Simulation summary

NbSnO4 (#8) by HSEsol → calculated smallest direct gap 2.31 eV, calculated band gap with SOC 1.92 eV, crystallographic density Dx 5.94 g/cm3, energy relative to competing phases 96 meV/atom
Nb2Ba2O7 (#63) by r2SCANh → calculated smallest direct gap 3.78 eV, calculated band gap with SOC 3.77 eV, crystallographic density Dx 5.93 g/cm3, energy relative to competing phases 14 meV/atom
Ga4MnZnS8 (#81) by HSE06 hybrid DFT → calculated smallest direct gap 3.48 eV, calculated band gap with SOC 3.48 eV
Ba4P2O (#64) by HSE06 hybrid DFT → calculated smallest direct gap 1.63 eV, calculated band gap with SOC 1.62 eV
CuY2TlSe4 (#63) by HSE06 hybrid DFT → calculated smallest direct gap 1.98 eV, crystallographic density Dx 6.10 g/cm3, energy relative to competing phases -1 meV/atom
Ba5As3O (#140) by HSE06 hybrid DFT → calculated smallest direct gap 0.86 eV
InSiSe3 (#162) by HSE06 hybrid DFT → calculated smallest direct gap 2.10 eV
Cu2ZnIn2S5 (Cm) by HSE06 hybrid DFT → calculated smallest direct gap 1.16 eV
BiTaO4 (P-1) by HSE06 hybrid DFT → calculated smallest direct gap 4.17 eV, calculated band gap with SOC 3.78 eV [experiment: band gap = 3.06 eV (powder, UV-vis diffuse reflectance)]
Li2ErCuBr6 (C2) by HSE06 hybrid DFT (remark: 4f levels left out) → calculated smallest direct gap 4.45 eV, calculated band gap with SOC 4.14 eV
Li2P2S6 (#14) by HSE06 hybrid DFT → calculated smallest direct gap 3.19 eV
Nb2SrSb2O9 (#139) by HSE06 hybrid DFT → calculated smallest direct gap 3.34 eV, crystallographic density Dx 6.09 g/cm3, energy relative to competing phases 152 meV/atom
ordered ZnTe0.2Se0.8 (#82) by r2SCANh → calculated smallest direct gap 2.38 eV, calculated band gap with SOC 2.21 eV, crystallographic density Dx 5.37 g/cm3, energy relative to competing phases 12 meV/atom
Gd2CaTe4 (#12) by HSE06 hybrid DFT → calculated smallest direct gap 1.85 eV, calculated band gap with SOC 1.27 eV
arsenopyrite-type FeSbS by HSE06 hybrid DFT → calculated smallest direct gap 1.70 eV
ordered Mg0.75Cd0.25O (#31) by HSE06 hybrid DFT → calculated smallest direct gap 3.88 eV